{"compound": "ZrO4Te", "space_group": "P21/c", "method": "r²SCAN+D4", "atomic volume [Å³/atom]": 13.0}
{"compound": "Pb2Cs2S3", "space_group": "I213", "method": "r²SCAN", "atomic volume [Å³/atom]": 42.7}
{"compound": "ZrTmSb", "space_group": "I4/mmm", "method": "r²SCAN", "atomic volume [Å³/atom]": 24.7}
{"compound": "TmMgPt", "space_group": "P-62m", "method": "r²SCAN", "atomic volume [Å³/atom]": 20.4}
{"compound": "Ba3SrMg2Te2O12", "space_group": "R3m", "method": "HSE06", "atomic volume [Å³/atom]": 13.2}
{"compound": "Heusler AlVCo2", "method": "r²SCAN", "atomic volume [Å³/atom]": 11.7}
{"compound": "SrHBr", "space_group": "P4/nmm", "method": "r²SCAN", "atomic volume [Å³/atom]": 21.8, "measured": "volume = 21.99 Å³/atom (diffraction)"}
{"compound": "ZrK2O2S", "space_group": "Cmcm", "method": "r²SCAN", "atomic volume [Å³/atom]": 21.8}
{"compound": "ZrYTe", "space_group": "P4/nmm", "method": "PBE", "atomic volume [Å³/atom]": 25.1}
{"compound": "ZnBaO2", "space_group": "Cmcm", "method": "r²SCAN", "atomic volume [Å³/atom]": 15.5, "measured": "ZnBaO2 (P3121): volume = 17.00 Å³/atom (diffraction)"}
{"compound": "MgSeO4", "space_group": "I41/a", "method": "r²SCAN", "atomic volume [Å³/atom]": 10.7}
{"compound": "RuAs", "space_group": "Pnma", "method": "r²SCAN", "atomic volume [Å³/atom]": 15.2}
{"compound": "Bi6RhNi", "space_group": "C2/m", "method": "r²SCAN", "atomic volume [Å³/atom]": 28.1}
{"compound": "PX-phase TiPbO3", "method": "r²SCAN+rVV10", "atomic volume [Å³/atom]": 14.4, "measured": "volume = 14.65 Å³/atom (293 K, diffraction)"}
{"compound": "NbKS2", "space_group": "P63/mmc", "method": "r²SCAN+rVV10", "atomic volume [Å³/atom]": 19.8, "measured": "volume = 19.65 Å³/atom (diffraction)"}
{"compound": "InYS2", "space_group": "R-3m", "method": "r²SCAN+rVV10", "atomic volume [Å³/atom]": 25.3}